Computed values

BaSi2 in P4332, +2% biaxial strain in the (111) plane, other dimensions held; r²SCAN (remark: without LO-TO splitting); maximum zone-center phonon frequency (no LO-TO splitting): 331 cm^-1; vs experiment: BaSi2 (orthorhombic, Pnma): highest zone-centre phonon 486 cm⁻¹ (film, Raman microscopy)
PbRuTeO6 in P312, pressure: 5 GPa; MACE-MPA-0 (machine-learned potential) (remark: without LO-TO splitting); maximum zone-center phonon frequency (no LO-TO splitting): 592 cm^-1
In4Ga2P3Bi3 in Pmm2; r²SCAN (remark: without LO-TO splitting); maximum zone-center phonon frequency (no LO-TO splitting): 306 cm^-1
zinc-blende HgS, ε_[001] = +0.5%, uniaxial; Stillinger-Weber (force field) (remark: without LO-TO splitting); maximum zone-center phonon frequency (no LO-TO splitting): 349 cm^-1; vs experiment: HgS (F-43m): highest zone-centre phonon 177 cm⁻¹ (film, optical spectra)
Mg-Hf-Zn-Ga compound MgHfZnGa in Pmmm, under biaxial strain of +1.5% in the (010) plane; MACE-MPA-0 (machine-learned potential) (remark: without LO-TO splitting); maximum zone-center phonon frequency (no LO-TO splitting): 247 cm^-1
Zr-Ga-In-Al compound ZrGaInAl in Pmmm; GGA-PBEsol (remark: without LO-TO splitting); maximum zone-center phonon frequency (no LO-TO splitting): 273 cm^-1
CoPt8 in I4/mmm, +1.5% biaxial strain in the (001) plane; SevenNet-0 (machine-learned potential) (remark: without LO-TO splitting); maximum zone-center phonon frequency (no LO-TO splitting): 137 cm^-1
K2CaIBr3 in Cm, +3% axial strain along [010] at fixed cross-section; GGA-PBEsol (remark: without LO-TO splitting); maximum zone-center phonon frequency (no LO-TO splitting): 198 cm^-1
ZnCdO2 in P4/mmm, +1.2% uniaxial strain along [001]; vdW-DF2 (remark: without LO-TO splitting); maximum zone-center phonon frequency (no LO-TO splitting): 407 cm^-1
C40 TaGe2, pressure: 10 GPa; r²SCAN (remark: without LO-TO splitting); maximum zone-center phonon frequency (no LO-TO splitting): 271 cm^-1
Co-Cu-Al compound Co2CuAl in Fm-3m; HSE06 (remark: doubtful; without LO-TO splitting); maximum zone-center phonon frequency (no LO-TO splitting): 292 cm^-1
CsKLi2ZrTe4 in P2, using the CsKLi2ZrSe4 cell parameters; GGA-PBEsol (remark: without LO-TO splitting); maximum zone-center phonon frequency (no LO-TO splitting): 439 cm^-1
CuAu-ordered CuAlSe2, ε_[110] = -0.8%, uniaxial; r2SCAN+D3(BJ) (remark: without LO-TO splitting); maximum zone-center phonon frequency (no LO-TO splitting): 380 cm^-1
inverse Heusler Mn2FeAl in F-43m, using the Mn2FeGa cell parameters; HSE12 (remark: doubtful; without LO-TO splitting); maximum zone-center phonon frequency (no LO-TO splitting): 275 cm^-1
AgCuGa2Se4 (silver copper gallium selenide) in I-42m; r²SCAN (remark: without LO-TO splitting); maximum zone-center phonon frequency (no LO-TO splitting): 259 cm^-1
CrB-type YSi, ε_[100] = -1.6%, uniaxial; PET-OMat-S (machine-learned potential) (remark: without LO-TO splitting); maximum zone-center phonon frequency (no LO-TO splitting): 329 cm^-1